* FeCo2In4 (I4/mmm): GGA-PBEsol (remark: doubtful) mean atomic volume 17 Å3/atom
* MgZn$_{4}$S$_{5}$ (R3m): PBEsol+D4 mean atomic volume 19 Å3/atom
* Cs$_{2}$Cu$_{2}$Cl$_{2}$IBr (Amm2), +1.5% uniaxial strain along [001]: optPBE-vdW mean atomic volume 33 Å3/atom
* Mg$_{3}$ZnO$_{4}$ (C2/m), -0.8% biaxial strain in the (010) plane: rigid-ion Morse (force field) mean atomic volume 9 Å3/atom
* LaHgHfAs$_{3}$ (P2$_{1}$/m): HSE03 mean atomic volume 23 Å3/atom
* Nb$_{2}$CSi (Pmn2$_{1}$): GGA-PBEsol mean atomic volume 14 Å3/atom
* ZrMoS4 (Pm), -1.5% biaxial strain in the (001) plane: rVV10 mean atomic volume 20 Å3/atom
* WGe (P2$_{1}$3), -3% uniaxial strain along [111]: SevenNet-l3i5 (machine-learned potential) mean atomic volume 15 Å3/atom
* Ca$_{2}$AuO$_{2}$Br (R$\bar{3}$m): vdW-DF3-opt2 mean atomic volume 20 Å3/atom
* Nb$_{3}$WS$_{8}$ (C2/m): r2SCAN+D3(BJ) mean atomic volume 19 Å3/atom
* SnSi$_{3}$ (P$\bar{3}$m1), at 4.5 GPa: GGA-PBEsol mean atomic volume 22 Å3/atom
* In$_{2}$Ga$_{4}$NP$_{4}$As (P1): r2SCAN+D3(BJ)+SOC mean atomic volume 20 Å3/atom
* Cu$_{2}$TlAlSe$_{3}$S (P1): r²SCAN mean atomic volume 23 Å3/atom
* B35 FeGe, +3% biaxial strain in the (10-10) plane: r²SCAN mean atomic volume 15 Å3/atom; vs observed: unstrained FeGe (P213): volume = 12.89 Å³/atom (diffraction)
* Ta$_{2}$TiNi$_{6}$Al$_{3}$ (Immm): GGA-PBEsol mean atomic volume 13 Å3/atom
* CaPd$_{2}$Ga$_{3}$ (P6/mmm): BEEF-vdW mean atomic volume 19 Å3/atom
* Mo3S5Te (Cm): GFN1-xTB (tight binding) (remark: doubtful: it relaxed to a cell whose proportions differ from the given one's by over 8%) mean atomic volume 18 Å3/atom
* 2H-YCuO2 (P63/mmc): WC mean atomic volume 15 Å3/atom
* YSi$_{2}$NbO$_{8}$ (I$\bar{4}$m2): r²SCAN mean atomic volume 11 Å3/atom
* LuNbN$_{2}$ (P6$_{3}$/mmc): PET-MAD-S 1.6 (machine-learned potential) mean atomic volume 12 Å3/atom
* Nb3Al (P4/mmm): GGA-PBEsol mean atomic volume 17 Å3/atom
* Ca$_{2}$Mg$_{2}$Au$_{4}$AlGa (C222): r²SCAN mean atomic volume 21 Å3/atom
* In$_{2}$S$_{2}$Se (Imm2): LDA mean atomic volume 25 Å3/atom
* Ga$_{4}$AlP$_{5}$ (I$\bar{4}$): GGA-PBEsol mean atomic volume 20 Å3/atom
* trirutile MgBi$_{2}$O$_{6}$, +0.5% biaxial strain in the (001) plane: HSE06 mean atomic volume 13 Å3/atom
* NbMo$_{3}$Se$_{2}$Te$_{6}$ (P3m1): r2SCAN+rVV10 mean atomic volume 25 Å3/atom
* Ba$_{2}$Mg$_{2}$SeS$_{3}$ (Pmm2): rev-vdW-DF2 mean atomic volume 26 Å3/atom
* KScSTe (R3m): PET-MAD-S 1.6 (machine-learned potential) mean atomic volume 27 Å3/atom
* GaAl$_{3}$N$_{3}$P (Amm2), -1.5% uniaxial strain along [010]: GGA-PBEsol mean atomic volume 13 Å3/atom
* W$_{3}$Ti (Pm$\bar{3}$n): r²SCAN mean atomic volume 16 Å3/atom
* Fr$_{2}$CsRbPt$_{2}$H$_{4}$ (Amm2): r2SCAN+SOC mean atomic volume 26 Å3/atom
* ZrGe$_{2}$ (P2$_{1}$/m): PET-MAD-S 1.6 (machine-learned potential) mean atomic volume 18 Å3/atom; vs observed: ZrGe2 (Cmcm): volume = 17.78 Å³/atom (diffraction)